{"compound": "SnCd2SiAs4", "space_group": "No. 82", "system": "Hg atom occupying a Sn lattice site", "method": "r2SCAN+rVV10, against HSE06's band edges", "acceptor transition level relative to the valence band maximum [eV]": 0.06, "min(ET − EV, EC − ET) for the deepest defect level [eV]": 0.35, "photon energy ħω_max at the maximum of the defect emission band [eV]": 0.47, "classical carrier capture barrier ΔEb [eV]": 0.56}
{"compound": "zinc beryllium oxide (ZnBeO2)", "space_group": "No. 33", "method": "HSE06", "calculated band-gap energy [eV]": 4.77}
{"compound": "neodymium gallium carbide (Nd3GaC3)", "space_group": "No. 176", "system": "(0001) facet", "method": "r2SCAN+D4", "remark": "4f levels left out", "ionization potential [eV]": 3.55}
{"compound": "hafnium oxide (Hf36O)", "space_group": "No. 156", "system": "no spin", "method": "r2SCAN", "atomic volume [Å^3/atom]": 22.0}
{"compound": "YNi5", "space_group": "P6/mmm", "method": "r2SCAN", "compression modulus [GPa]": 164}
{"compound": "scandium titanium oxide (Sc2TiO5)", "space_group": "No. 63", "method": "r2SCAN+rVV10", "compression modulus [GPa]": 179}
{"compound": "magnesium indium sulfide (MgIn2S4)", "space_group": "No. 227", "method": "a hybrid's calculation of manganese's light (HSE06 ΔSCF on r2SCAN+U's structure, scaled to measurement)", "emission energy Eem of Mn²⁺ [eV]": 2.2}
{"compound": "intermetallic CeCo3Ga2", "space_group": "No. 189", "method": "r2SCAN", "maximum local magnetic moment [μ_B]": 1.82, "saturation magnetization [T]": 0.40, "magnitude of the spin polarisation P at the Fermi energy [%]": 44}
{"compound": "bismuth indium niobium oxide (Bi2InNbO7)", "space_group": "No. 74", "method": "an optimally tuned hybrid (PBE-based)", "tuned short-range exact-exchange mixing parameter [%]": 19.3, "spread of the Wannier function used for tuning [Å²]": 1.92}
{"compound": "TeSe2", "space_group": "No. 166", "method": "r2SCAN+D4", "formation energy from the elements [eV per atom]": 0.01}
{"compound": "AuInSe2", "space_group": "R-3m", "method": "HSE06", "calculated band-gap energy [eV]": 0.80}
{"compound": "thulium gold antimonide (Tm3Au3Sb4)", "space_group": "No. 220", "method": "HSE06", "remark": "4f levels left out", "calculated Eg (direct) [eV]": 1.16, "calculated Eg (with SOC) [eV]": 0.89}
{"compound": "Na4SeS (112) surface", "space_group": "No. 123", "method": "r2SCAN+rVV10", "surface energy per unit area [J m⁻²]": 0.49}
{"compound": "Mg15Hf48InN16", "space_group": "Fmm2", "method": "r2SCAN", "modulus of rigidity [GPa]": 79, "elastic modulus [GPa]": 195}
{"compound": "intermetallic Sc2AuAl3", "space_group": "No. 25", "method": "r2SCAN+rVV10", "mass per unit volume [g cm⁻³]": 5.58, "energy relative to the most stable decomposition products [meV atom⁻¹]": 44, "energy of cohesion [eV per atom]": 4.54, "DOS at EF [per eV per atom]": 0.56}
{"compound": "C15 Al2Er (100) surface", "method": "r2SCAN", "workfunction [eV]": 3.38}
{"compound": "PrSF", "space_group": "P4/nmm", "method": "G0W0 with the Wannier-Mott model (from r2SCAN)", "remark": "with the binding by the Wannier-Mott model; 4f levels left out", "calculated optical gap E_opt from G_0W_0 plus the Bethe-Salpeter equation [eV]": 2.81, "expt.": "optical gap = 2.6 eV (tetragonal, PbFCl type, diffuse reflectance)"}
{"compound": "BeGeP2", "space_group": "I-42d", "system": "(110) surface", "method": "the study of adsorption in HSE06+D4 (starting from r2SCAN+rVV10's structures)", "ΔE_ads of H (HSE06-D4) [eV]": -0.56}
{"compound": "yttrium gallium sulfide (Y6GaS4)", "space_group": "No. 63", "method": "PBEsol", "modulus of rigidity [GPa]": 40, "elastic modulus [GPa]": 105}
{"compound": "Li2SiO3", "space_group": "No. 36", "method": "r2SCAN", "hydrogenic donor ionization energy ED [meV]": 298.0, "donor Bohr radius [Å]": 4.2, "static dielectric constant for point-charge screening": 6.0}
{"compound": "cadmium zinc oxide (CdZn3O4)", "space_group": "No. 156", "method": "DD-RSH-CAM with spin-orbit coupling", "calculated bandgap difference (lowest direct − fundamental, DD-RSH-CAM) [eV]": 0.00}
{"compound": "zinc scandium aluminum oxide (ZnScAlO4)", "space_group": "No. 63", "method": "the study of doping limits (r2SCAN, against HSE06's band edges)", "n-type doping limit (E_CBM − EF) [eV]": 1.23, "p-type doping limit relative to the valence band maximum [eV]": 1.07}
{"compound": "Ag4Bi2O5", "space_group": "Pnna", "system": "start: HSE06", "method": "G₀W₀@HSE06", "minimum direct energy gap Eg from HSE06-based G₀W₀ [eV]": 3.20, "G0W0 offset of the lowest direct gap above the band gap (HSE06 starting point) [eV]": 0.07}
{"compound": "TiWRe", "space_group": "I4mm", "method": "r2SCAN+rVV10", "formation energy from the elements [eV per atom]": -0.32}